Calculated properties

crystal; space group; functional; V/N [Å^3/atom]; measured
triclinic Fe-Rh-Pt compound Fe2Rh4Pt3; P-1, No. 2; r2SCAN; 14.1; -
Ti4W2Si3C3; C2/c; r2SCAN; 12.7; -
orthorhombic ordered LaSn0.5Si0.5; Amm2, No. 38; r2SCAN; 29.0; -
orthorhombic Sc7C2Bi3; Cmmm, No. 65; r2SCAN; 20.3; -
rhombohedral sodium plutonium bromide NaPu2Br6; R3, No. 146; r²SCAN+U; 36.4; -
tetragonal Sc-Mg-Pd compound ScMg2Pd9; P4/mmm, No. 123; r2SCAN; 15.4; -
rhombohedral rubidium protactinium oxide Rb8PaO6; R-3, No. 148; r²SCAN+rVV10; 29.9; -
La2InGa2; P4/mbm; r2SCAN; 26.5; -
Rb3HgGe2Br9; P-3m1; r²SCAN+rVV10; 32.8; -
orthorhombic potassium silver oxide K3Ag2O4; Cmcm, No. 63; r2SCAN; 18.7; -
Ta5NiRu6; Immm; r2SCAN; 15.2; -
orthorhombic copper magnesium oxide Cu2MgO4; Cmcm, No. 63; r2SCAN; 9.1; -
rhombohedral ordered SnTe0.5S0.5; R-3m, No. 166; r²SCAN+rVV10; 27.7; -
tetragonal thallium cadmium zinc fluoride Tl2CdZnF6; P4/mmm, No. 123; r2SCAN; 15.6; -
orthorhombic thallium chromium oxide Tl2Cr3O12; Pbcn, No. 60; r2SCAN; 14.6; volume 14.35 Å³/atom (293 K, diffraction)
rhombohedral cesium yttrium zirconium selenide Cs3Y3ZrSe8; R-3m, No. 166; r²SCAN+rVV10; 32.9; -
triclinic C20H14N6PdS4; P-1, No. 2; r²SCAN+rVV10; 11.4; volume 12.25 Å³/atom (293 K, diffraction)
monoclinic W-Rh-Pt compound W2RhPt2; C2/m, No. 12; r2SCAN; 15.0; -
Mg3In2Ga; Cmmm; r2SCAN; 21.3; -
InCrSe3; P21/m; r²SCAN+rVV10; 23.1; -
cubic V-W-Co compound V6WCo; Pm-3, No. 200; r2SCAN; 13.3; -
tetragonal strontium silver copper fluoride SrAgCu2F8; I-4, No. 82; r2SCAN; 12.9; -
K2NiRhF6; I4/mmm; r²SCAN+U; 14.0; -
Na3NpTi2Te6; C2/m; r²SCAN+rVV10; 28.7; -